Computed values

Task: estimate the MS2 result for filled skutterudite PrRu4P12 (remark: 4f moments left out).
Answer: net spin moment 0.00 μ_B/atom

Q: What does r2SCAN give for Sc3CrO6 (R-3, no. 148) (remark: in its own antiferromagnetic order)?
A: The net spin moment is 0.00 μ_B/atom.

Task: estimate the AM05 result for TiAl3-type VPt3.
Answer: net spin moment 0.00 μ_B/atom
In experiments on VPt3 (I4/mmm), the saturation moment per atom is 0.025 μB (4.2 K, high-field magnetization to 150 kOe).

Q: What does HSE06+D3 give for YCo3B2 (P6/mmm, no. 191) (remark: in its own antiferromagnetic order)?
A: The net spin moment is 0.00 μ_B/atom.

Q: What does B3LYP give for pyrite-type NiSe2 (remark: in its own antiferromagnetic order)?
A: The net spin moment is 0.00 μ_B/atom.

Q: What does MS2 give for Y5Pb3 (P63/mcm)?
A: The net spin moment is 0.00 μ_B/atom.

Task: estimate the AM05 result for FePS3 (C2/m) (remark: it relaxed far from the starting structure).
Answer: net spin moment 0.76 μ_B/atom

Q: What does r2SCAN give for Cu2Sb-type Mn2Sb?
A: The net spin moment is 0.29 μ_B/atom.
As measured, it has a saturation moment per atom of 0.624 μB (Cu2Sb (C38) type, extrapolated to 0 K, magnetization).